| compound | symmetry | functional | remark | result | experimental value |
|---|---|---|---|---|---|
| olivine-type beryllium aluminium oxide | - | r²SCAN | - | isotropic shear modulus 165 GPa; isotropic Young's modulus 402 GPa; isotropic Poisson's ratio 0.218; elastic constant C11 449 GPa; elastic constant C13 110 GPa; elastic constant C33 534 GPa | shear modulus 160 GPa (chrysoberyl, single crystal, 298 K, isotropic average), Young's modulus 446 GPa, Poisson's ratio 0.3 |
| monoclinic Pb4FeSb6S14 | P21/c, No. 14 | B3LYP | it relaxed far from the starting structure | isotropic shear modulus 8.23 GPa; isotropic Young's modulus 20.5 GPa; isotropic Poisson's ratio 0.242; elastic constant C11 18.9 GPa; elastic constant C12 7.5 GPa; elastic constant C13 12.0 GPa | - |
| orthorhombic ferrous orthotitanate | Imma, No. 74 | BLYP | - | isotropic shear modulus 45.9 GPa; isotropic Young's modulus 125 GPa; isotropic Poisson's ratio 0.360 | - |
| cubic niobium(IV) carbide | - | OFR2 | - | isotropic shear modulus 209 GPa; isotropic Young's modulus 512 GPa; isotropic Poisson's ratio 0.225; elastic constant C11 677 GPa; elastic constant C12 127 GPa; elastic constant C13 127 GPa | shear modulus 182 GPa, Young's modulus 580 GPa, Poisson's ratio 0.22 (cubic, 293 K), C11 620 GPa (rock salt, single crystal), C12 200 GPa (rock salt, single crystal) |
| B2 nickel monoaluminide | - | LAK | - | isotropic shear modulus 78.3 GPa; isotropic Young's modulus 203 GPa; isotropic Poisson's ratio 0.298; elastic constant C11 215 GPa; elastic constant C12 144 GPa; elastic constant C13 144 GPa | shear modulus 70 GPa (single crystal, aggregate average of measured single-crystal constants), Young's modulus 188 GPa (polycrystal, 298 K), Poisson's ratio 0.313 (polycrystal, 295 K), C11 204.6 GPa (single crystal), C12 143.2 GPa (single crystal) |
| cubic spinel zinc gallium oxide | - | vdW-DF-cx | - | isotropic shear modulus 79.9 GPa; isotropic Young's modulus 209 GPa; isotropic Poisson's ratio 0.309; elastic constant C11 249 GPa; elastic constant C12 149 GPa; elastic constant C13 149 GPa | Young's modulus 227 GPa (polycrystal) |
| cubic dimagnesium plumbide | Fm-3m, No. 225 | r²SCAN | - | isotropic shear modulus 33.3 GPa; isotropic Young's modulus 79.4 GPa; isotropic Poisson's ratio 0.192; elastic constant C11 81.1 GPa; elastic constant C12 23.9 GPa; elastic constant C13 23.9 GPa | shear modulus 28.4 GPa (Voigt average from measured stiffnesses), Young's modulus 68.2 GPa, Poisson's ratio 0.21, C11 71.7 GPa, C12 22.1 GPa |
| cubic scandium(III) fluoride | Pm-3m, No. 221 | RPBE | - | isotropic shear modulus 39.1 GPa; isotropic Young's modulus 101 GPa; isotropic Poisson's ratio 0.294; elastic constant C11 211 GPa; elastic constant C12 17.6 GPa; elastic constant C13 17.6 GPa | - |
| wurtzite cadmium(II) sulfide | - | B3LYP | - | isotropic shear modulus 19.3 GPa; isotropic Young's modulus 51.6 GPa; isotropic Poisson's ratio 0.339; elastic constant C11 80.7 GPa; elastic constant C12 43.3 GPa; elastic constant C13 35.6 GPa | shear modulus 15 GPa (hexagonal, polycrystal, 293 K), Young's modulus 42 GPa (hexagonal, polycrystal, 293 K), Poisson's ratio 0.38 (hexagonal, 293 K, polycrystal average from single-crystal data), C11 90.7 GPa, C12 52.12 GPa (quoted from Bolef et al.), C13 51 GPa |
| cubic barium boride | Pm-3m, No. 221 | r²SCAN+D3 | - | isotropic shear modulus 142 GPa; isotropic Young's modulus 326 GPa; isotropic Poisson's ratio 0.144; elastic constant C11 406 GPa; elastic constant C12 26.0 GPa; elastic constant C13 26.0 GPa | Young's modulus 385 GPa (CaB6 type) |
| zircon-type holmium(III) phosphate | - | HSE06+D3 | - | isotropic shear modulus 71.3 GPa; isotropic Young's modulus 187 GPa; isotropic Poisson's ratio 0.311; elastic constant C11 313 GPa; elastic constant C12 33.1 GPa; elastic constant C13 106 GPa | Young's modulus 170 GPa (polycrystal, 98% dense), Poisson's ratio 0.299 (polycrystal, 98% dense) |
| rutile magnesium difluoride | P42/mnm, No. 136 | BLYP | - | isotropic shear modulus 49.5 GPa; isotropic Young's modulus 125 GPa; isotropic Poisson's ratio 0.266; elastic constant C11 125 GPa; elastic constant C12 75.8 GPa; elastic constant C13 55.6 GPa | shear modulus 53.9 GPa, Young's modulus 114 GPa (polycrystal, hot-pressed), Poisson's ratio 0.269, C11 140.8 GPa (single crystal, 300 K), C12 88 GPa (single crystal), C13 61.5 GPa (tetragonal, single crystal, 298 K) |
| AlB2-type HfB2 | P6/mmm | r²SCAN+rVV10 | - | isotropic shear modulus 256 GPa; isotropic Young's modulus 578 GPa; isotropic Poisson's ratio 0.130; elastic constant C11 627 GPa; elastic constant C12 64.4 GPa; elastic constant C13 126 GPa | shear modulus 228 GPa, Young's modulus 500 GPa (polycrystal), Poisson's ratio 0.118 |
| Ta4AlC3 MAX phase | - | PBE0 | - | isotropic shear modulus 160 GPa; isotropic Young's modulus 398 GPa; isotropic Poisson's ratio 0.241; elastic constant C11 471 GPa; elastic constant C12 172 GPa; elastic constant C13 162 GPa | shear modulus 132 GPa (β, 413 MAX phase), Young's modulus 324 GPa (β, 413 MAX phase), Poisson's ratio 0.23 (β) |
| cubic BaSnO3 | Pm-3m | r²SCANh | - | isotropic shear modulus 106 GPa; isotropic Young's modulus 262 GPa; isotropic Poisson's ratio 0.236; elastic constant C11 304 GPa; elastic constant C12 96.2 GPa; elastic constant C13 96.2 GPa | shear modulus 99.9 GPa (cubic, ceramic), Young's modulus 244 GPa (cubic, ceramic, 298 K, about 95% dense), Poisson's ratio 0.221 (polycrystal, 95% dense, ultrasonic pulse-echo) |
| Re2P | Pnma | revPBE+D3 | - | isotropic shear modulus 210 GPa; isotropic Young's modulus 520 GPa; isotropic Poisson's ratio 0.240; elastic constant C11 699 GPa; elastic constant C12 222 GPa; elastic constant C13 211 GPa | - |